First-principles data

## SrPbSn2O6 [I-42m], -1.5% biaxial strain in the (100) plane
WC results
theoretical Eg: 1.73 eV

## TiCoSi [P-62m], -4.5% biaxial strain in the (10-10) plane
DFT (LDA) results
theoretical Eg: 0.00 eV

## BaScO6I [P312], on the lattice of BaGdO6I
hybrid DFT (HSE06) results
theoretical Eg: 3.59 eV

## magnesium metagermanate ilmenite, -1% uniaxial strain along [0001]
hybrid DFT (HSE06) results
theoretical Eg: 6.05 eV
expt.: unstrained MgGeO3 (Pbca): optical gap = 5.68 eV (polycrystal, 295 K, diffuse reflectance)

## ordered FrZn0.5Cd0.5As [P-6m2], +0.5% biaxial strain in the (0001) plane
DFT-PBEsol results
theoretical Eg: 0.00 eV

## Pb5Si4C3 [Pm]
N12-SX results
theoretical Eg: 0.00 eV

## BeHgZn3Se5 [Imm2]
DFT (r2SCAN) results
theoretical Eg: 1.27 eV

## La2Mn2O5 [Pbam], +1.5% shear strain between [001] and [010]
DFT-PBEsol results
theoretical Eg: 0.00 eV

## C10H8Br2F2Sb2Ni [P-1]
rVV10 results
theoretical Eg: 0.00 eV

## SnCd3Se4 [I4/mmm]
hybrid DFT (HSE06) results
theoretical Eg: 0.00 eV

## tetragonal zirconia, +1.5% shear strain between [001] and [110]
DFT-PBEsol results
theoretical Eg: 3.98 eV
expt.: unstrained ZrO2 (tetragonal, P42/nmc): band gap = 5.8 eV

## CrMoN2 [Cm], on the lattice of CrNbN2
hybrid DFT (HSE06) results
theoretical Eg: 0.00 eV

## Ca3Au2Zn2Sb4 [P-3m1], +2.4% biaxial strain in the (0001) plane
OFR2 results
theoretical Eg: 0.00 eV

## TiWAlC [P-6m2]
DFT (r2SCAN) results
theoretical Eg: 0.00 eV

## Na2LiCa6N3Te3 [C2/m]
LMBJ results
theoretical Eg: 0.95 eV

## Sc2H2FBr3 [P3m1]
sX-LDA results
theoretical Eg: 3.77 eV

## trigonal barium disilicide [P-3m1], -0.8% uniaxial strain along [11-20]
rSCAN results
theoretical Eg: 0.00 eV
expt.: unstrained BaSi2 (orthorhombic BaSi2 type, Pnma): band gap = 1.3 eV (300 K, indirect)

## ordered Hf0.5Zr0.5Ta0.5Nb0.5Sn [C2]
BLYP results
theoretical Eg: 0.00 eV

## La3NdTe4Cl4 [Fmm2]
B3PW91 results
theoretical Eg: 1.44 eV

## TlCu7O4 [C2/m]
PBEsol0 results
theoretical Eg: 2.35 eV

## Ir3CuAl4 [I4/mmm], I4/mmm order with 42% unlike pairs
hybrid DFT (HSE06) results
theoretical Eg: 0.00 eV

## InSb [Cmcm]
LAK results
theoretical Eg: 0.00 eV
expt.: InSb (zinc blende, F-43m): band gap = 0.24 eV

## CdMoF6 [R-3], -1.6% biaxial strain in the (0001) plane
DFT-PBEsol results
theoretical Eg: 0.00 eV

## SnBiSe3 [R-3]
HSE06+D3 results
theoretical Eg: 0.64 eV